DFT results

PBEsol predicts that ScPb2NbO6 [Amm2, #38] has a bulk elastic modulus of 109 GPa.
r2SCAN+rVV10 predicts that Pb2HgS2Br2 [C2/m, #12] has a bulk elastic modulus of 25 GPa.
PET-OMat-S+D3(BJ) (machine-learned potential) predicts that ordered GaTe0.5Se0.5 [P3m1, #156] has a bulk elastic modulus of 28 GPa.
GAM predicts that FrAg2CuTe2 [C2/m, #12] (at the lattice parameters of FrAg2CuSe2) has a bulk elastic modulus of 21 GPa.
PBEsol predicts that SrNbNO2 [P4mm] has a bulk elastic modulus of 110 GPa.
r2SCAN predicts that ordered Cd0.25Zn0.75Se [I-42m, #121] has a bulk elastic modulus of 62 GPa.
HSE06 predicts that VRuGa [P63/mmc] (on the lattice of VNiGa) has a bulk elastic modulus of 310 GPa.
HSE06 predicts that NiPd3 [Cmmm, #65] has a bulk elastic modulus of 166 GPa.
r2SCAN predicts that CoPtAs [F-43m, #216] (at the lattice parameters of CoNiAs) has a bulk elastic modulus of 366 GPa.
PET-OMat-S (machine-learned potential) predicts that CrGaB2O6 [R-3, #148] has a bulk elastic modulus of 179 GPa.
PBEsol gives Ti2PtSiGe [I4/m, #87] a bulk elastic modulus of 173 GPa.
r2SCAN predicts that Mg3MnO4 [Pmmm, #47] has a bulk elastic modulus of 166 GPa.
MACE-MPA-0 (machine-learned potential) predicts that AgCu2AsSe3S [Cm, #8] has a bulk elastic modulus of 52 GPa.
PBEsol gives Ru8Cu [I4/mmm, #139] a bulk elastic modulus of 310 GPa.
MACE-MPA-0 (machine-learned potential) gives TaVNi12Ga2 [I4/mmm, #139] a bulk elastic modulus of 197 GPa.
PBEsol predicts that Zn2SeO [P-4m2, #115] has a bulk elastic modulus of 94 GPa.
PBEsol gives BaCuPS4 [I-4] a bulk elastic modulus of 36 GPa.
LDA gives B2 ZrRh a bulk elastic modulus of 192 GPa.
PET-OMat-S (machine-learned potential) gives TiPdAl [P6_3/mmc, #194] a bulk elastic modulus of 138 GPa.
PET-OMat-S (machine-learned potential) gives TaIr2Al3 [P4/mmm] a bulk elastic modulus of 196 GPa.
PBEsol gives IrMn [P4/mmm, #123] a bulk elastic modulus of 266 GPa.
r2SCAN predicts that GaAl2Bi3 [P3m1, #156] has a bulk elastic modulus of 44 GPa.
PET-OMat-S (machine-learned potential) gives Hf2Mn3Fe [R-3m, #166] a bulk elastic modulus of 148 GPa.
In experiments on CoFe (Pm-3m), the bulk modulus is 188 GPa (300 K). r2SCAN predicts that CoFe [P-3m1, #164] has a bulk elastic modulus of 201 GPa.
LDA predicts that AsS2 [P-3m1, #164] has a bulk elastic modulus of 48 GPa.
MACE-MPA-0 (machine-learned potential) predicts that SrRh2SiGe [Cm, #8] has a bulk elastic modulus of 77 GPa.
MACE-MPA-0 (machine-learned potential) gives CuPtAl12 [R-3, #148] a bulk elastic modulus of 95 GPa.
PBEsol predicts that CdIn2O4 [R3m] has a bulk elastic modulus of 141 GPa.
MACE-MPA-0 (machine-learned potential) gives Ta2VCo3 [P6_3/mmc, #194] a bulk elastic modulus of 214 GPa.
MACE-MPA-0 (machine-learned potential) gives ordered HfSn0.5Si0.5O4 [P2/m, #10] a bulk elastic modulus of 198 GPa.
PBEsol predicts that HfTa2Fe3 [P4/mmm] has a bulk elastic modulus of 216 GPa.
PET-OMat-S (machine-learned potential) gives NbW4Mo5 [P4/mmm, #123] a bulk elastic modulus of 260 GPa.